In experiments on unstrained SiO2 (P42/mnm), the highest zone-centre phonon is 966.2 cm⁻¹ (Raman). Within PET-OMAD-S (machine-learned potential), orthorhombic tridymite (SiO2) (C2221, No. 20) (-2% equibiaxial strain in (001)) (remark: without LO-TO splitting) is found to have a top zone-centre optical mode of 1235 cm-1. Within PET-OMat-S (machine-learned potential), Ni4AgCuSb2 (Pm, No. 6) (remark: without LO-TO splitting) is found to have a top zone-centre optical mode of 231 cm-1. Within PET-OMat-S (machine-learned potential), AgInSn (Cm) (remark: without LO-TO splitting) is found to have a top zone-centre optical mode of 133 cm-1. In experiments on ZrO2 (monoclinic, P21/c), the highest zone-centre phonon is 757 cm⁻¹ (highest Raman-active mode, Raman spectroscopy). Within rigid-ion Morse (force field), rutile-type ZrO2 (remark: without LO-TO splitting) is found to have a top zone-centre optical mode of 929 cm-1. Within PET-OMat-S (machine-learned potential), Fe2PtNi9 (Cmmm, No. 65) (remark: without LO-TO splitting) is found to have a top zone-centre optical mode of 271 cm-1. Within r²SCAN, InCuSc2O4 (P-6m2, No. 187) (remark: without LO-TO splitting) is found to have a top zone-centre optical mode of 718 cm-1. Within PET-MAD-S 1.6 (machine-learned potential), Al7P2As5 (R3m, No. 160) (remark: without LO-TO splitting) is found to have a top zone-centre optical mode of 448 cm-1. In the lab, NiSi (Pnma) shows a highest zone-centre phonon of 398 cm⁻¹ (film, Raman scattering at room temperature). MnP-type NiSi (Pnma) was studied in PBEsol (remark: without LO-TO splitting), where its top zone-centre optical mode equals 410 cm-1. In the lab, unstrained InSb (F-43m) shows a highest zone-centre phonon of 179.5 cm⁻¹ (300 K, THz-TDS and far-FTIR reflectivity). Within PET-OMat-S (machine-learned potential), zinc-blende InSb (F-43m) (+1% biaxial strain in the (111) plane) (remark: without LO-TO splitting) is found to have a top zone-centre optical mode of 159 cm-1. Within PBEsol, HfSnS4 (P21/m) (on the lattice of HfTiS4) (remark: without LO-TO splitting) is found to have a top zone-centre optical mode of 381 cm-1. PdNiIn (P4/nmm, No. 129) was studied in SevenNet-0 (machine-learned potential) (remark: without LO-TO splitting), where its top zone-centre optical mode equals 221 cm-1. Li5PH2 (P4/mmm, No. 123) was studied in PET-OMat-S+D3(BJ) (machine-learned potential) (remark: without LO-TO splitting), where its top zone-centre optical mode equals 928 cm-1.